{"formula": "ZrGa3", "sg": "Pm-3m", "xc": "r2SCAN", "V/N [Å3/atom]": 17.1, "lab value": "ZrGa3 (I4/mmm): volume 17.21 Å³/atom (diffraction)"}
{"formula": "PdP2", "sg": "No. 205", "xc": "r2SCAN", "V/N [Å3/atom]": 15.8}